Computed values

We ran HSE on trigonal Rb2Sn2AsBi (P3m1) and found that its calculated smallest direct gap is 0.263 eV.

When monoclinic Au3Ag4In2 (C2/m) is calculated with SevenNet-l3i5 (machine-learned potential), the volume is 19.0 Å³/atom.

We ran GGA-PBEsol on Sn3Se4 (C2/m) (-2% biaxial strain in the (001) plane) and found that its calculated band gap is 0.00 eV.

When tetragonal SrAg3Ga (I4mm) is calculated with r²SCAN, the density of states within about 0.2 eV of the Fermi level is 0.447 states/eV per atom.

When monoclinic In2F3 (C2/m) (+0.75% biaxial strain in the (001) plane) is calculated with GGA-PBEsol, the calculated smallest direct gap is 1.778 eV.

When monoclinic C6H4BCl3N2Se (C2/m) (at 4.5 GPa) is calculated with DFT-LDA, the calculated smallest direct gap is 1.326 eV.

When NbRu2Ni (P4/mmm) is calculated with r²SCAN, the lattice constant a is 3.838 Å, the lattice constant c is 3.723 Å, the density is 10.71 g/cm³, the mean distance to the nearest neighbour is 2.674 Å, the shortest distance from Ru to its first shell of neighbours is 2.674 Å and the longest distance from Ru to its first shell of neighbours is 2.714 Å.

When rhombohedral Bi2Sn3Sb6 (R3m) is calculated with PET-MAD-S 1.6 (machine-learned potential), the volume is 31.2 Å³/atom.

We ran MACE-MPA-0 (machine-learned potential) on hexagonal Nb2NiAl3 (P63/mmc) (+1.2% biaxial strain in the (10-10) plane) and found that its volume is 15.4 Å³/atom.

We ran rev-vdW-DF2 on tetragonal Zn2CrSe4 (P-42m) and found that its density of states within about 0.2 eV of the Fermi level is 0.345 states/eV per atom, its spin polarisation near the Fermi level is 100 % and its largest spin moment on one atom is 2.042 μB.

We ran HSEsol on trigonal Fe3Co4Pt3 (P3m1) and found that its net moment is 1.81 μB/atom.

We ran HSE on orthorhombic KAlO2 (+0.8% biaxial strain in the (001) plane) and found that its calculated band gap is 5.79 eV.

When Ag2YGaGeO6 (C2) is calculated with HSE, the calculated band gap is 2.68 eV.

We ran GGA-PBEsol on tetragonal Pt7Co (I4/mmm) (remark: not the ground state) and found that its net moment is 0.00 μB/atom.

When monoclinic C10H8I2N2Pt (C2/c) is calculated with PET-MAD-S 1.6+D3(BJ) (machine-learned potential) (remark: without LO-TO splitting), the top optical phonon is 3214 cm-1.

We ran vdW-DF-cx on AlB2-type CrB2 and found that its calculated band gap is 0.00 eV. Measurements on CrB2 (P6/mmm) find a band gap of 0 eV (a metal, no gap).